Computed values

Pb3 S2 Se1 (space group I4/mmm) by PBEsol (remark: without LO-TO splitting) -> highest phonon wavenumber at q = 0 (without LO–TO splitting) 185 cm⁻¹
ordered Ta0.5Nb0.5C (space group P-3m1) by r2SCAN (remark: without LO-TO splitting) -> highest phonon wavenumber at q = 0 (without LO–TO splitting) 620 cm⁻¹
B2 Ca1 O6 Sn1 (space group R-3), pressurized to 6 GPa by PBEsol (remark: without LO-TO splitting) -> highest phonon wavenumber at q = 0 (without LO–TO splitting) 1252 cm⁻¹
Ag1 Mo1 (space group Pm-3m) by LDA (remark: without LO-TO splitting) -> highest phonon wavenumber at q = 0 (without LO–TO splitting) 180 cm⁻¹
Hf1 Se2 (space group P21/c), +2% biaxial strain in (100), no Poisson relaxation by PBE (remark: without LO-TO splitting) -> highest phonon wavenumber at q = 0 (without LO–TO splitting) 226 cm⁻¹
anatase HfO2 by r2SCAN (remark: without LO-TO splitting) -> highest phonon wavenumber at q = 0 (without LO–TO splitting) 655 cm⁻¹ [observed: HfO2 (monoclinic, P21/c): highest zone-centre phonon = 774 cm⁻¹ (highest Raman-active mode, Raman spectroscopy)]
L12 VRh3 by r2SCAN (remark: without LO-TO splitting) -> highest phonon wavenumber at q = 0 (without LO–TO splitting) 232 cm⁻¹
C1 Si1 (space group R-3m), +1.6% axial strain along [11-20] at fixed cross-section by AM05 (remark: without LO-TO splitting) -> highest phonon wavenumber at q = 0 (without LO–TO splitting) 927 cm⁻¹ [observed: unstrained C1 Si1 (3-layer polytype, F-43m): highest zone-centre phonon = 795 cm⁻¹ (Raman)]
Si3GeSn2 (space group I-4m2), at 1 GPa by PBE (remark: without LO-TO splitting) -> highest phonon wavenumber at q = 0 (without LO–TO splitting) 363 cm⁻¹
C1 N2 Ta1 V2 (space group P3m1) by MACE-MPA-0 (machine-learned potential) (remark: without LO-TO splitting) -> highest phonon wavenumber at q = 0 (without LO–TO splitting) 485 cm⁻¹
In2SbBi (space group P4mm) by PBE+D3(BJ) (remark: without LO-TO splitting) -> highest phonon wavenumber at q = 0 (without LO–TO splitting) 133 cm⁻¹
Al1 Cr1 N3 W1 (space group R32) by SevenNet-l3i5 (machine-learned potential) (remark: without LO-TO splitting) -> highest phonon wavenumber at q = 0 (without LO–TO splitting) 648 cm⁻¹
In2PSb (space group R3m) by PET-MAD-S 1.6 (machine-learned potential) (remark: without LO-TO splitting) -> highest phonon wavenumber at q = 0 (without LO–TO splitting) 297 cm⁻¹
InScGaAlS6 (space group R3) by SevenNet-0 (machine-learned potential) (remark: without LO-TO splitting) -> highest phonon wavenumber at q = 0 (without LO–TO splitting) 338 cm⁻¹
3R-CuInO2 by SevenNet-0 (machine-learned potential) (remark: without LO-TO splitting) -> highest phonon wavenumber at q = 0 (without LO–TO splitting) 643 cm⁻¹ [observed: highest zone-centre phonon = 678 cm⁻¹ (3-layer polytype, powder, Raman)]
K1 La1 Mg1 Mo1 O6 (space group F-43m) by PBE (remark: without LO-TO splitting) -> highest phonon wavenumber at q = 0 (without LO–TO splitting) 809 cm⁻¹
Sb1 Sc1 (space group Fm-3m), with the lattice vectors of ScBi by PBE (remark: without LO-TO splitting) -> highest phonon wavenumber at q = 0 (without LO–TO splitting) 176 cm⁻¹
hexagonal close-packed Ti, sheared by +3.6% between the [0001] and [1-100] axes by r2SCAN (remark: doubtful: differences from other cells or methods may come from unequal k-meshes, smearings or other settings; without LO-TO splitting) -> highest phonon wavenumber at q = 0 (without LO–TO splitting) 175 cm⁻¹
Pt1 Se8 Sn2 Ti1 (space group C2/m) by MACE-MPA-0 (machine-learned potential) (remark: without LO-TO splitting) -> highest phonon wavenumber at q = 0 (without LO–TO splitting) 204 cm⁻¹
Ge1 Hf1 (space group Fm-3m) by TPSS (remark: without LO-TO splitting) -> highest phonon wavenumber at q = 0 (without LO–TO splitting) 230 cm⁻¹
Cl1 Tl1 (space group Pm-3m) by LDA (remark: without LO-TO splitting) -> highest phonon wavenumber at q = 0 (without LO–TO splitting) 64 cm⁻¹ [observed: zone-centre TO phonon = 63.7 cm⁻¹ (single crystal, 298 K)]
wurtzite InN (space group P63mc) by LDA (remark: without LO-TO splitting) -> highest phonon wavenumber at q = 0 (without LO–TO splitting) 577 cm⁻¹ [observed: InN (F-43m): highest zone-centre phonon = 457 cm⁻¹ (film, Raman scattering)]
WMoSe4 (space group P-6m2), -2% biaxial strain in the (0001) plane by GFN1-xTB (tight binding) (remark: doubtful: it relaxed to a cell whose proportions differ from the given one's by over 8%; without LO-TO splitting) -> highest phonon wavenumber at q = 0 (without LO–TO splitting) 313 cm⁻¹
ordered Sc0.75Ga0.25N (space group C2/m), with the lattice vectors of Sc3InN4 by PBEsol (remark: without LO-TO splitting) -> highest phonon wavenumber at q = 0 (without LO–TO splitting) 592 cm⁻¹